First-principles data

Q: What does HISS give for Ba3 Ca1 Fe2 O9 [P-3m1, #164]?
A: The calculated band gap is 2.6 eV.

Q: What does DFT-PBEsol give for Cd1 Pb2 Se4 Sn1 [R3m, #160] (ε = +1.6% along [0001], all other strain components zero)?
A: The calculated band gap is 0.2 eV.

Q: What does DFT-HSE06 give for SnZn4S5 [Imm2]?
A: The calculated band gap is 1.5 eV.

Task: estimate the DFT-HSE06 result for Cu3Sc3SiSe8 [P-4] (-3.6% biaxial strain in the (001) plane).
Answer: calculated band gap 2.2 eV

Q: What does DFT-r2SCAN give for Cs2CaCd2Se4 [C2/m]?
A: The calculated band gap is 2.1 eV.

Task: estimate the r2SCAN0 result for half-Heusler ZrIrAs [F-43m, #216].
Answer: calculated band gap 2.1 eV

Task: estimate the DFT-HSE06 result for N5 Nb4 Ta1 [P-6m2, #187].
Answer: calculated band gap 0.0 eV

Q: What does PBE0 give for silver metagermanate [Cc, #9]?
A: The calculated band gap is 2.6 eV.
Experimentally, Ag2GeO3 (phase not stated) has a band gap of 1.8 eV.

Task: estimate the DFT (LDA) result for Au1 Ni1 Y1 [Imma, #74] (fixed YPtNi cell).
Answer: calculated band gap 0.0 eV

Task: estimate the HSE12 result for Hf2 Mo1 [Cmcm, #63] (uniaxial strain ∥ [010]: +2%).
Answer: calculated band gap 0.0 eV

Q: What does DFT-HSE06 give for ZnV2O6 [C2] (+1.5% biaxial strain in the (100) plane)?
A: The calculated band gap is 4.1 eV.
Experimentally, unstrained ZnV2O6 (C2/m) has a band gap of 2.09 eV (powder, diffuse reflectance).

Q: What does DFT-HSE06 give for hexagonal gadolinium oxide [P-3m1, #164] ((10-10) in-plane biaxial strain of -3.6%)?
A: The calculated band gap is 5.2 eV.
In the lab, unstrained Gd2O3 (Ia-3) shows a band gap of 5.3 eV (approximate).